Simulation summary

1. HgCu₂I₄ (#82), gap: HSE06, wavelength: 589, thickness: 500: an independent-particle absorption spectrum (r2SCAN+D4, shifted to HSE06's gap) calculated absorption onset offset E_onset − Eg 0.02 eV, polarization-dependent absorption edge shift 0.04 eV, absorption coefficient at 589 nm 5.49 per μm, photovoltaic efficiency limit for an absorber thickness of 500 nm 27.4 %, refractive index at 589 nm 2.79, double refraction for 589 nm light 0.057 [observed: HgCu2I4 (I-42m): refractive index 2.168 (film, at 1064 nm)]
2. Pd₂KS₃ (#166): HSE06 calculated Eg (direct) 1.79 eV
3. HgAs₂O₆ (#162): r2SCAN+rVV10 density ρ 7.25 g/cc, energy above the lowest-energy combination of other phases -71 meV/atom, cohesive energy 3.87 eV per atom
4. TlNaI (#129): r2SCAN+rVV10 total magnetic moment per atom 0.00 μ_B/atom
5. Li₂NaBr₃ (#164): r2SCAN, at 300 K with vibrations r2SCAN volume at 300 K including vibrational effects 23.62 A^3/atom
6. Pt₄PdHo (#216): a learned potential, quasi-harmonic to first order, on a structure that the potential relaxed and DFT didn't MLIP-predicted CLTE at T = 300 K, averaged over the three axes 9.7 10⁻⁶/K, MLIP-predicted mean CLTE, 300 K to 1000 K 9.9 10⁻⁶/K, average Grüneisen parameter at 300 K from a machine-learning potential 2.47, thermal pressure coefficient at 300 K from a machine-learning potential 5.84 MPa/K, lattice thermal expansion coefficient (1/a)(da/dT) at 300 K with an ML potential 9.7 10⁻⁶/K, linear thermal expansivity parallel to b at T = 300 K (machine-learned force field) 9.7 10⁻⁶/K
7. LiScSi (P-62m): r²SCAN electron-phonon resistivity at 300 K 44.9 micro-ohm cm
8. Pd3Al (Cmcm), wavelength: 532, thickness: 10: PBEsol, for the best-conducting or the mean polarisation lowest plasmon resonance energy (max-conductivity or avg. polarization) 15.92 eV
9. AlNi₂Si₃ (#20): r²SCAN density ρ 4.90 g/cc, cohesive energy 4.90 eV per atom, density of states at the Fermi energy 0.16 per eV per atom
10. Sc₂H₃ (#221): r²SCAN formation energy -0.29 eV per atom
11. Zr₃Al₄Zn₃N₁₀ (#160), gap: HSE06, wavelength: 589, thickness: 500: r2SCAN with independent particles and HSE06's gap polarization-dependent absorption edge shift 0.01 eV, absorption coefficient at 589 nm 0.00 per μm, photovoltaic efficiency limit for an absorber thickness of 500 nm 0.9 %, ion-clamped dielectric constant within the independent-particle approximation (IPA) 5.99
12. VNiP (Pnma): r²SCAN formation energy -0.83 eV per atom